Computed values

At the PBEsol+DMFT level, tetragonal CrRh2 in I4_1/amd, no. 141 shows a theoretical bandgap of 0.00 eV.
At the r2SCAN+D3(BJ)-ATM level, the orthorhombic Sr2ZnSb2 (100) surface in Cmc2_1, no. 36 (slab thickness = 9.2 Å) shows a theoretical bandgap of 0.98 eV.
According to HSE06, the monoclinic MnNi3Ga (110) surface in C2/c, no. 15 (slab thickness = 7.8 Å) has a theoretical bandgap of 0.00 eV.
According to CAM-B3LYP, orthorhombic Pb4Sn4Se2TeS5 in Immm, no. 71 has a theoretical bandgap of 2.24 eV.
At the HSE06 level, rhombohedral CdGaAsSe in R3m, no. 160 shows a theoretical bandgap of 1.01 eV.
According to r2SCAN, monoclinic TaMo10 in C2/m, no. 12 has a theoretical bandgap of 0.00 eV.
At the LDA level, the orthorhombic La3Bi7 (100) surface in Cmmm, no. 65 (slab thickness = 9.7 Å) shows a theoretical bandgap of 0.00 eV.
According to r2SCAN, the tetragonal La2AsTe (110) surface in P4/mmm, no. 123 (slab thickness = 9.4 Å) has a theoretical bandgap of 0.00 eV.
At the HSE06 level, orthorhombic BeAg2SiTe4 in Fmm2, no. 42 shows a theoretical bandgap of 0.74 eV.
At the r2SCAN level, orthorhombic Hf3Rh2PdGaAl2 in Amm2, no. 38 shows a theoretical bandgap of 0.00 eV.
According to HSEsol, the (010) surface of Ba2CaUO6 in P21/c (12.2 Å film) has a theoretical bandgap of 3.46 eV.
According to HSE12s, the (11-20) surface of LiSrZnF6 in P312 (10.3 Å film) has a theoretical bandgap of 0.00 eV.
At the r2SCAN+D3(BJ) level, a 2D sheet of rhombohedral CdSnSeTe in R3m, no. 160 (4-layer slab) shows a theoretical bandgap of 0.00 eV.
According to HSE06, the hexagonal Hf2NiAsP (10-10) surface in P6_3/mmc, no. 194 (slab thickness = 13.0 Å) has a theoretical bandgap of 0.00 eV.
According to r2SCAN, the rhombohedral MgHg3S3Se (11-20) surface in R3m, no. 160 (slab thickness = 10.4 Å) has a theoretical bandgap of 1.13 eV.
At the HSE06+D3 level, orthorhombic Ga4Se3S in Pmc2_1, no. 26 shows a theoretical bandgap of 2.07 eV.
According to HSE06, monoclinic Hf2Ta3Si4 in P2_1/c, no. 14 has a theoretical bandgap of 0.00 eV.
At the PBEsol level, a film with its surfaces parallel to the (110) planes of Sr4Ca3 (~10 Å thick ({110} of the parent cubic lattice), outermost Ca replaced by Y) shows a theoretical bandgap of 0.00 eV.
At the PBE0 level, Ba2SeH2 in I4/mmm shows a theoretical bandgap of 3.68 eV.
At the HSE06 level, tetragonal NdCo2B2 in I4/mmm, no. 139 shows a theoretical bandgap of 0.00 eV.
At the PBEsol level, the (010) surface of Ti2Pd3 in Cmcm (7.0 Å film) shows a theoretical bandgap of 0.00 eV.
At the PBEsol level, a (110) film of CaLa (about 10 Å thick ({100} on the underlying cubic axes), with Sr for the outermost Ca) shows a theoretical bandgap of 0.00 eV.
According to HSE06, the tetragonal Nb6PtGa (100) surface in I4/mmm, no. 139 (slab thickness = 4.8 Å) has a theoretical bandgap of 0.00 eV.
According to HLE17, tetragonal platinum monosulfide (PtS) in P4_2/m, no. 84 has a theoretical bandgap of 0.35 eV. Experiment gives PtS (P42/mmc) an optical gap of 1.4 eV (at an unstated temperature, by diffuse reflectance).
At the PBEsol level, the monoclinic MgNd2TiO6 (010) surface in P2_1/c, no. 14 (slab thickness = 5.6 Å) shows a theoretical bandgap of 0.37 eV.
According to HSE06, the trigonal ZrTiNb2N4 (11-20) surface in P3m1, no. 156 (slab thickness = 6.0 Å) has a theoretical bandgap of 0.00 eV.
At the LDA level, the (100) surface of Hf2WGa2 in P4/mbm (13.8 Å film) shows a theoretical bandgap of 0.00 eV.
According to HSE06, the trigonal MgZrSb2 (10-10) surface in P-3m1, no. 164 (slab thickness = 3.5 Å) has a theoretical bandgap of 0.00 eV.
According to PBEsol, a (001)-oriented surface of monoclinic rubidium tetrabromoaurate (RbAuBr4) in P2_1/c, no. 14 (slab thickness = 4.4 Å) has a theoretical bandgap of 1.49 eV.
At the LDA level, the orthorhombic MgPd2As (001) surface in Cmcm, no. 63 (slab thickness = 14.4 Å) shows a theoretical bandgap of 0.00 eV.
According to HSE06, In3GaP4 in Pm-3m has a theoretical bandgap of 0.00 eV. Experimentally, In0.75Ga0.25P (P63mc) has a band gap of 1.6 eV (nanostructure, 10 K, photoluminescence assigned to band-to-band emission).
According to r2SCAN+D4, Sb4Te3 in R-3m has a theoretical bandgap of 0.00 eV.